DFT results

| Compound | Symmetry | System | expt. | Method | Remark | Result |
|---|---|---|---|---|---|---|
| SnGeSi4 | I-4m2 | -1.5% biaxial strain in the (001) plane | - | MS2 | - | energy relative to the unstrained cell 5.424 meV/atom; mean in-plane stress, positive in tension -2.533 GPa |
| LiNbO3-type ZnSnO3 | R3c | +2.25% uniaxial strain along [0001] | - | r²SCAN | - | energy relative to the unstrained cell 3.639 meV/atom; uniaxial stress, positive in tension 4.645 GPa |
| Ti6N | P-31m | +1% biaxial strain in the (0001) plane | - | GFN1-xTB (tight binding) | without LO-TO splitting | top optical phonon 324 cm-1 |
| Sc2MgO4 | R3m | - | - | HSE06 | - | energy of formation -3.40 eV/atom |
| SnGeSc2S5 | R3m | - | - | rVV10 | - | density 3.515 g/cm³; mean distance to the nearest neighbour 2.558 Å; lattice constant a 3.756 Å; lattice constant c 51.22 Å; mean distance from the Sc site to its 6 nearest neighbours 2.626 Å |
| Sc2AlN3 | Immm | at 2.5 GPa | - | HSE06 | - | calculated band gap 1.54 eV |
| BeCd4Se5 | I-4 | at 2 GPa | - | HSE06 | - | calculated band gap 2.03 eV |
| InSc2Hf | P4/mmm | - | - | rVV10 | - | volume 22.9 Å³/atom |
| BaSrPtZn | R3m | - | - | HSE12+SOC | doubtful | mean Fermi velocity 4.419 10⁵ m/s |
| KCN | Pmmn | +6.75% shear strain between [001] and [100] | - | PET-OMat-S+D3(BJ) (machine-learned potential) | - | energy relative to the unstrained cell 2.214 meV/atom; shear stress 0.581 GPa |
| half-Heusler LiZnP | - | -3% biaxial strain in the (111) plane | unstrained LiZnP (F-43m): volume = 16.08 Å³/atom (diffraction) | PBEsol | - | volume 14.4 Å³/atom |
| CaMg5P4 | P-3m1 | +2.4% biaxial strain in the (0001) plane, other dimensions held | - | r2SCAN+D3(BJ)-ATM | - | calculated band gap 1.57 eV |